According to DFT (r2SCAN), manganese iron silicide (Mn3FeSi4) (R3) has an electronic DOS in a window of about ±0.2 eV centered on the Fermi energy of 0.949 states/eV per atom.

At the PW91 level, L12 Fe3Ga (Pm-3m) shows a magnetization M of 1.69 μB per atom.

According to GFN1-xTB (tight binding), niobium molybdenum sulfide (NbMo3S8) (Imm2) (-0.8% [100] uniaxial strain) has an average volume per atom of 17.2 A^3/atom.

According to DFT (PBE), Sb2FeAlO6 (C2/m) has an electronic DOS in a window of about ±0.2 eV centered on the Fermi energy of 0.296 states/eV per atom and a spin polarization around the Fermi energy of -63.36 %.

At the rigid-ion Morse (force field) level, SnSi2O6 (C222) shows an average volume per atom of 16.8 A^3/atom.

At the DFT (PBEsol) level, MnSe (Fm-3m) (at 3 GPa) shows a cell parameter a of 5.175 angstrom, a volumetric mass density of 6.418 g/cm^3, a mean nearest-neighbor separation of 2.587 angstrom and an average of the 6 shortest interatomic distances from the Mn site of 2.587 angstrom. In the lab, MnSe (cubic, Fm-3m) at ambient pressure shows a density of 5.59 g/cm³ (288 K). In the lab, MnSe (α, cF8, Fm-3m) at ambient pressure shows a = 5.45 Å.

At the DFT (PBEsol) level, ordered HgS0.25Se0.75 (P3m1) shows an average volume per atom of 28.0 A^3/atom.

At the LAK level, AuAg12In3 (Pmmm) shows an electronic DOS in a window of about ±0.4 eV centered on the Fermi energy of 0.276 states/eV per atom.

At the PW91 level, a two-dimensional crystal of zinc tin bromide (ZnSnBr6) (remark: doubtful) shows an electron effective mass m* of 1.02 m₀.

At the MACE-MPA-0 (machine-learned potential) level, the W-Co-Al compound W2CoAl5 (P4/mmm) (+1.5% [100] uniaxial strain) shows an average volume per atom of 14.2 A^3/atom.

At the SevenNet-l3i5 (machine-learned potential) level, HfGe2TiO8 (C2/m) shows a heat of formation of -2.42 eV/atom.

According to r2SCAN0, LaSO (Cmce) (+1.5% uniaxial strain along [100], other dimensions held) has a computed band gap of 3.33 eV. As measured, unstrained LaSO (Cmce) has a band gap of 2.56 eV (powder, diffuse reflectance).

According to MACE-MPA-0 (machine-learned potential), palladium ditelluride (PdTe2) (P-3m1) (+1% equibiaxial strain in (0001)) has an average volume per atom of 25.6 A^3/atom. Experimentally, unstrained PdTe2 (P-3m1) has a volume of 23.90 Å³/atom (113 K, diffraction).

According to DFT (PBE), GaBiO4 (P3121) (+1.5% biaxial strain in the (0001) plane) (remark: doubtful) has a harmonic mean of the directional hole effective masses of 5.459 m₀.

According to DFT (PBE), MgSnGe2N4 (Cm) has a harmonic mean of the directional hole effective masses of 0.819 m₀.

According to DFT-LDA, sodium lithium palladium hydride (NaLiPdH4) (I-4m2) (remark: doubtful: it includes the strain energy of another functional's geometry) has a heat of formation of -0.36 eV/atom.